With PBEsol, we obtain for YInGa4Al2N8 [Pm] a density of 5.447 g/cm3, a mean NN distance of 1.944 Å, an a-axis lattice constant of 5.700 Å, a b-axis length of 3.267 Å, a lattice parameter c of 10.62 Å and a conventional unit cell angle β of 90.24 degrees.
With LDA, we obtain for a (1 0 0) slab of ordered Zr0.5Ti0.5Si [P21/m] (10.3 Å thick) a density of electronic states g(E) within roughly 0.2 eV on either side of the Fermi level of 0.576 states/eV per atom.
With SevenNet-0 (machine-learned potential), we obtain for Ni substituting for Fe in FeSb3 [Im-3] (1 in 8) a substitution energy E_sub of -0.38 eV.
Calculations on the (001) surface of Pd2Ga [Pnma] (11.7 Å film) with PBEsol yield an E_surf of 1.71 J/m^2.
Calculations on Ge2Sb2S2Te3 [Cm] with PBEsol yield a V/N of 27.6 Å^3/atom.
With PBE, we obtain for a (1 0 0) slab of Ni2AlSb [Pmn21] (5.8 Å thick) a workfunction of 4.68 eV.
Calculations on a (0 1 0) slab of BaIn2Al2 [Imm2] (4.7 Å thick) with PET-OMAD-S (machine-learned potential) yield an E_surf of 0.66 J/m^2.
Calculations on a (11-20) slab of O3-type sodium chromium disulfide (5.3 Å thick) with PBEsol yield a workfunction of 3.81 eV.
Calculations on a (10-10) slab of TiCrAlC [P-3m1] (12.8 Å thick) with PBEsol (remark: doubtful) yield a workfunction of 3.55 eV.
With PBEsol, we obtain for Sb substituting for Si (site 2 of 3) in SnSi3C4 [P3m1] (1 in 12) (remark: doubtful) a substitution energy E_sub of 3.91 eV.
Calculations on CdCl2 (cadmium chloride) [R-3m] with revPBE+D3(BJ) yield a calculated energy band gap of 3.64 eV. In experiments on it, the band gap is 6.4 eV (single crystal, near-normal-incidence reflectance).
With MACE-MPA-0 (machine-learned potential), we obtain for ordered Mg0.25Cd0.5Zn0.25Te0.75Se0.25 [P1] a v_t (polycrystal) of 1.728 km/s and a θ_D from elastic constants of 180.7 K.
Calculations on a (1 0 1) slab of Bi2O2S (bismuth oxysulfide) [I4/mmm] (3.6 Å thick) with PBE+D3(BJ) yield a calculated energy band gap of 1.86 eV.
Calculations on ordered CsBr0.75Cl0.25 [Im-3m] with PBEsol yield a density of 4.496 g/cm3, a mean NN distance of 3.644 Å, an a-axis lattice constant of 8.415 Å, an avg. distance from Br to its 8 NNs of 3.644 Å and an avg. distance from Cl to its 8 NNs of 3.644 Å.
With LDA, we obtain for a substitutional W impurity at the Sc site (W_Sc) in CsCl-type ScAl (1-in-16 replacement) a density of electronic states g(E) within roughly 0.4 eV on either side of the Fermi level of 0.688 states/eV per atom.
Calculations on the (0001) surface of CoCu2 [P-3m1] (6.3 Å film) with WC (remark: doubtful: it includes the strain energy of another functional's geometry) yield an E_surf of 1.76 J/m^2.